First-principles data

ScTi<sub>3</sub>P<sub>2</sub> (space group I4mm, tetragonal) by DFT-HSE06 => average volume per atom 15.4 Å3/atom
Sb2As5P5 (space group Pc), 2 + 2 superlattice by DFT-PBEsol => average volume per atom 20.7 Å3/atom
NaCuMnTeSe (space group P3m1, trigonal), 2/2 superlattice by DFT-HSE06 => average volume per atom 23.9 Å3/atom
MnCo<sub>3</sub>Al<sub>2</sub>Ga<sub>2</sub> (space group P4mm, tetragonal), 2/2 superlattice by MS2 (remark: doubtful) => average volume per atom 11.9 Å3/atom
ZrTiSi (space group Pma2, orthorhombic), 2/2 superlattice by DFT-r2SCAN => average volume per atom 17.8 Å3/atom
CsPbAs (space group R3m) by LAK => average volume per atom 40.5 Å3/atom
HfScGa4 (space group Pmma), 2 + 2 superlattice by DFT-PBEsol => average volume per atom 16.8 Å3/atom
Al<sub>2</sub>SbAs (space group P-6m2, hexagonal), 3/3 superlattice by DFT-PBEsol => average volume per atom 20.5 Å3/atom
dichromium boride (space group I4/mcm, tetragonal) by r2SCAN+rVV10 => average volume per atom 9.2 Å3/atom [measured: volume 9.67 Å³/atom (diffraction)]
ZnCdC<sub>2</sub>N<sub>4</sub> (space group R-3m, rhombohedral), 1/1 superlattice by BEEF-vdW => average volume per atom 12.6 Å3/atom
Zr<sub>3</sub>Ta<sub>3</sub>AlIr (space group R32, rhombohedral), 2/2 superlattice by BEEF-vdW => average volume per atom 18.9 Å3/atom
ScCoBC (space group Pmm2, orthorhombic), 2/2 superlattice by DFT-PBEsol => average volume per atom 10.7 Å3/atom
Ta<sub>2</sub>AsP (space group Imm2, orthorhombic), 1/1 superlattice by DFT-r2SCAN => average volume per atom 16.6 Å3/atom
calcium difluoride (space group Fm-3m, cubic) by DFT-PBEsol => average volume per atom 13.3 Å3/atom [measured: volume 13.50 Å³/atom (100 K, diffraction)]
B19 TiAu (space group Pmma, orthorhombic) by DFT-HSE06 (remark: doubtful) => average volume per atom 16.9 Å3/atom [measured: TiAu (Pm-3m): volume 17.23 Å³/atom (diffraction)]
BaCu3Si (space group P4/nmm) by DFT-PBEsol => average volume per atom 18.3 Å3/atom
NbWC<sub>2</sub> (space group Pmm2, orthorhombic), 3/3 superlattice by DFT-PBEsol => average volume per atom 10.8 Å3/atom
HfCuGa (space group P6<sub>3</sub>/mmc, hexagonal) by DFT-PBEsol => average volume per atom 15.7 Å3/atom
Sc<sub>3</sub>Zr (space group P2<sub>1</sub>/m, monoclinic) by PET-OMAD-S (machine-learned potential) => average volume per atom 23.2 Å3/atom
CrMoP<sub>2</sub> (space group P-3m1, trigonal), 3/3 superlattice by MACE-MPA-0 (machine-learned potential) => average volume per atom 13.4 Å3/atom
Mg3ZnS4 (space group P-43m) by DFT-r2SCAN => average volume per atom 21.8 Å3/atom
La<sub>2</sub>Rh<sub>4</sub>Si<sub>4</sub>ON (space group P4/mmm, tetragonal), 1/1 superlattice by DFT-PBEsol => average volume per atom 15.7 Å3/atom
tetragonal barium dioxide (space group I4/mmm, tetragonal) by DFT-HSE06 => average volume per atom 16.5 Å3/atom [measured: volume 16.33 Å³/atom (diffraction)]
YLa<sub>3</sub>O (space group Pm-3m, cubic) by r2SCAN+D3(BJ)-ATM => average volume per atom 27.6 Å3/atom
4H-zinc(II) sulfide (space group P6<sub>3</sub>mc, hexagonal) by SevenNet-0 (machine-learned potential) => average volume per atom 20.3 Å3/atom [measured: volume 19.81 Å³/atom (4-layer polytype, diffraction)]
Hf<sub>2</sub>ZrTiN<sub>2</sub> (space group P2/m, monoclinic), 2/2 superlattice by DFT-PBEsol => average volume per atom 14.7 Å3/atom
La2AgPb (space group Fm-3m) by AM05 => average volume per atom 29.0 Å3/atom
Nb<sub>2</sub>SeS (space group Pmm2, orthorhombic), 2/2 superlattice by DFT-r2SCAN => average volume per atom 16.7 Å3/atom
CuHg<sub>2</sub>GaS<sub>4</sub> (space group I-42m, tetragonal) by GAM => average volume per atom 23.8 Å3/atom
BaCaCu2AsSb (space group Pmma), 1 + 1 superlattice by DFT-PBEsol => average volume per atom 23.9 Å3/atom
ZrTiTe<sub>2</sub> (space group P-6m2, hexagonal), 2/2 superlattice by DFT-PBEsol => average volume per atom 21.9 Å3/atom
Hf<sub>4</sub>Fe<sub>3</sub>Ir (space group P4/mmm, tetragonal) by PET-OMat-S (machine-learned potential) => average volume per atom 16.0 Å3/atom